{"formula": "Zn2OS", "sg": "I-42d", "case": "-3.6% biaxial strain in the (100) plane", "xc": "r2SCAN", "volume [Å³ per atom]": 14.9}
{"formula": "GaAl₃BAs₅", "sg": "R3m", "xc": "PET-OMat-S (machine-learned potential)", "volume [Å³ per atom]": 21.7}
{"formula": "AgCu₂Bi", "sg": "Pmmn", "xc": "N12", "remark": "doubtful: it relaxed to a cell whose proportions differ from the given one's by over 8%", "volume [Å³ per atom]": 17.5}
{"formula": "Ti₃Fe₂Zn", "sg": "P4/mmm", "xc": "HSE06", "volume [Å³ per atom]": 13.5}
{"formula": "SbLaO₃", "sg": "R3m", "xc": "PBEsol", "volume [Å³ per atom]": 20.4}
{"formula": "Mn₃Te₄", "sg": "R3̄m", "xc": "rVV10", "volume [Å³ per atom]": 26.0}
{"formula": "CdPb3Se3Te", "sg": "R3m", "xc": "PET-MAD-S 1.6 (machine-learned potential)", "volume [Å³ per atom]": 32.8}
{"formula": "ordered CdSe₀.₆Te₀.₄", "sg": "Imm2", "case": "under biaxial strain of -0.8% in the (010) plane", "xc": "bond-order (force field)", "volume [Å³ per atom]": 29.7}
{"formula": "B3Al3P2Sb4", "sg": "P3m1", "xc": "r2SCAN", "volume [Å³ per atom]": 20.0}
{"formula": "Zr₄NiGa", "sg": "I422", "xc": "PBEsol", "volume [Å³ per atom]": 18.7}
{"formula": "Mg₂Al₂Te₄Se", "sg": "P3̄m1", "case": "+1% uniaxial deformation along [11̄00]", "xc": "HSE06+D3", "remark": "doubtful: the cell may not be fully relaxed", "volume [Å³ per atom]": 28.4}
{"formula": "AlB2-type ScB2", "sg": "P6/mmm", "experiment": "volume = 10.08 Å³/atom (diffraction)", "xc": "r2SCAN", "volume [Å³ per atom]": 10.1}
{"formula": "CaCdCu₄", "sg": "F4̄3m", "xc": "PET-MAD-S 1.6 (machine-learned potential)", "volume [Å³ per atom]": 15.4}
{"formula": "Mg2Cd2Zn2Se5S", "sg": "C2", "xc": "PBEsol", "volume [Å³ per atom]": 24.8}
{"formula": "ScPt₂Ga", "sg": "I4/mmm", "xc": "vdW-DF-cx", "volume [Å³ per atom]": 15.8}
{"formula": "zinc-blende CdTe", "sg": "F4̄3m", "case": "pressure: 2 GPa", "experiment": "CdTe (F-43m) at ambient pressure: volume = 34.01 Å³/atom (diffraction)", "xc": "Stillinger-Weber (force field)", "volume [Å³ per atom]": 32.3}